{"formula": "EuAg2Ga2", "sg": "I4/mmm, tetragonal", "xc": "BEEF-vdW", "computed band gap [eV]": 0.0}
{"formula": "In5As3S3", "sg": "Pmm2, orthorhombic", "xc": "B1WC", "computed band gap [eV]": 1.1}
{"formula": "Mg3Cd2Zn3O8", "sg": "Cm, monoclinic", "xc": "HSE06@PBE", "computed band gap [eV]": 2.1}
{"formula": "CaCu2O3", "sg": "Pmmn, orthorhombic", "case": "uniaxial [100] strain of +3%, laterally clamped", "xc": "optB88-vdW", "computed band gap [eV]": 0.0}
{"formula": "cesium silver bismuth bromide double perovskite", "case": "(111)-plane biaxial strain: +3%", "xc": "DFT-PBEsol", "computed band gap [eV]": 1.1, "lab value": "unstrained Cs2AgBiBr6 (cubic double perovskite, Fm-3m): band gap 2.22 eV (powder, UV-Vis absorption)"}
{"formula": "Sn4GeTe5", "sg": "I4/mmm, tetragonal", "case": "+1.5% strain applied along the [001] axis", "xc": "DFT-HSE06", "computed band gap [eV]": 0.3}
{"formula": "LiBa4TaNb2O12", "sg": "I4/mmm, tetragonal", "case": "in the unit cell of LiSr4TaNb2O12", "xc": "GW (G0W0 from r2SCAN)", "computed band gap [eV]": 4.1}
{"formula": "Hf2SnGeO8", "sg": "Pmmm", "xc": "TPSS", "computed band gap [eV]": 2.1}